{"compound": "Ga2Te5", "space_group": "I4/m, tetragonal", "system": "gallium-site vanadium, 1 out of 8", "measured": "Ga2Te5 (I4/m): smallest direct gap 1.36 eV (film, optical absorption corrected for scattering)", "method": "HSE06 hybrid DFT", "calculated maximum gap around the Fermi energy [eV]": 1.386, "calculated HOMO-LUMO energy gap ΔE_HL [eV]": 1.386, "total spin moment per cell [μ_B]": 2, "maximum spin magnetic moment on a single atom [μ_B]": 2.139}